Simulation summary

In experiments on bulk Ca2PbO4 (orthorhombic, Pbam), the band gap is 2.94 eV (powder). Within PBE+D3, the (010) face of Ca₂PbO₄ (calcium lead oxide) (space group Pbam) (film thickness 19.8 Å) is found to have a calculated electronic band gap of 1.50 eV.